Computed values

According to PBEsol, Ge2SbGaS5 [P3m1, #156] (remark: doubtful: the gap is so narrow that the bands may be inverted) has an electron effective mass m* of 0.26 m_0. At the revPBE level, Sr2HfTiO6 [I4/m, #87] (remark: doubtful: it includes the strain energy of another functional's geometry) shows an E_form of -3.06 eV atom⁻¹. At the non-SCC DFTB (tight binding) level, low quartz (SiO2) ((0001) plane strained biaxially by -1%) shows a cell volume per atom of 12.1 Å³/atom. Experiment gives unstrained SiO2 (P3121) a volume of 12.58 Å³/atom (diffraction). According to LDA (VWN), AlBSb2 [Pmma] has a calculated band gap of 0.00 eV.